Calculated properties

We ran DFT (PBE) on CoFeNi2 in No. 99 (+1% uniaxial strain along [001]) and found that its lattice constant a is 2.480 Å, its lattice constant c is 7.241 Å, its density ρ is 8.657 g/cm³, its average nearest-neighbor distance is 2.476 Å, its shortest Ni–neighbor distance in the first coordination shell is 2.471 Å and its largest Ni–ligand distance in the first coordination shell is 2.525 Å.
When β-Nb2N is calculated with DFT (PBEsol), the lattice constant a is 5.260 Å, the lattice constant c is 4.947 Å, the density ρ is 8.397 g/cm³ and the average nearest-neighbor distance is 2.145 Å. When it is measured, a = 5.267, c = 4.987 Å. When Nb2N (hexagonal close-packed, P63/mmc) is measured, the density is 8.08 g/cm³ (pycnometry).
We ran DFT (PBEsol) on La2NiZnBi4 in No. 115 (at 4 GPa) and found that its lattice constant a is 4.503 Å, its lattice constant c is 9.614 Å, its density ρ is 10.54 g/cm³, its average nearest-neighbor distance is 2.962 Å and its mean first-shell distance at the Bi site is 3.108 Å.
We ran DFT (PBE) on a freestanding sheet of ordered In0.75Ga0.25Te and found that its lattice constant a is 4.303 Å, its unit-cell parameter b is 7.457 Å, its average nearest-neighbor distance is 2.759 Å, its vertical distance between the top and bottom atoms is 5.564 Å, its shortest In–neighbor distance in the first coordination shell is 2.661 Å and its largest In–ligand distance in the first coordination shell is 2.894 Å.